Calculated properties

DFT (PBE) predicts that wurtzite SiGe has a K<sub>0</sub> of 74 GPa. DFT (PBEsol) gives Pb<sub>6</sub>PAs<sub>3</sub> in R-3m (under biaxial strain of +1.5% in the (0001) plane) an average volume per atom of 32.5 Å³/atom. HSE06@PBE gives AlB<sub>4</sub>N<sub>3</sub>As<sub>2</sub> in Cm (at 3 gigapascals) a calculated E<sub>g</sub> (direct) of 1.627 eV. DFT (LDA) predicts that Zr<sub>2</sub>GeSiO<sub>8</sub> in I-4 (uniaxially strained by -1% along [100]) (remark: doubtful) has a conduction-band effective mass of 1.63 mₑ. DFT (PBE) predicts that InGaPSb in R3m has a mean density of states in a window of roughly ±0.2 eV centred on E<sub>F</sub> of 0.153 states/eV per atom and a ⟨v<sub>F</sub>⟩ of 3.627 10⁵ m/s. DFT (PBEsol) predicts that InBSb<sub>2</sub> in P3m1 has an enthalpy of formation of 0.45 eV/atom. DFT (PBEsol) predicts that IrAs3 in Im-3 has an average volume per atom of 19.1 Å³/atom. As measured, it has a volume of 18.97 Å³/atom (diffraction). DFT (PBE) predicts that ZrTaTi<sub>2</sub>Si<sub>4</sub> in Pmmm (at 2 gigapascals) has a mean density of states in a window of roughly ±0.2 eV centred on E<sub>F</sub> of 0.519 states/eV per atom. DFT (LDA) predicts that CsPb<sub>2</sub>Cl<sub>5</sub> in I4/mcm has a calculated E<sub>g</sub> (direct) of 3.821 eV. SevenNet-l3i5 (machine-learned potential) gives In<sub>2</sub>GaAlAs<sub>4</sub> in Pm (under biaxial strain of -1.5% in the (100) plane) a strain energy per atom of 3.910 meV atom⁻¹ and an avg. in-plane stress (+ = tension) of -1.595 GPa. optB88-vdW gives ZrNb<sub>2</sub>N<sub>3</sub> in P-3m1 a mean density of states in a window of roughly ±0.2 eV centred on E<sub>F</sub> of 0.452 states/eV per atom. DFT (PBEsol) gives Sn<sub>4</sub>SiGe<sub>3</sub> in Cm a unit-cell parameter a of 15.94 Å, a unit cell dimension b of 4.277 Å, a c-axis lattice parameter of 7.424 Å, a density of 5.331 g/cm^3, an average nearest-neighbor distance ⟨d<sub>NN</sub>⟩ of 2.555 Å and a lattice parameter β (conventional cell) of 117.4 degrees. hybrid DFT (HSE06) predicts that GeBiSbTe4 in R3m, rhombohedral (remark: doubtful: the step to a band edge, which was taken from another method's bands, may not hold here) has a calculated band gap of 0.36 eV. Experiment gives GeBiSbTe4 (trigonal, R-3m) a band gap of 0.2 eV. DFT (PBE) predicts that Ba<sub>2</sub>GaSbO<sub>6</sub> in P4/mmm has an enthalpy of formation of -2.10 eV/atom. DFT (r2SCAN) predicts that ZrTi4Nb3N8 in R3m (+1% uniaxial strain along [0001]) has an average volume per atom of 10.3 Å³/atom. WC gives MnFe2 in P-3m1 a net magnetic moment μ of 1.65 μ_B/atom.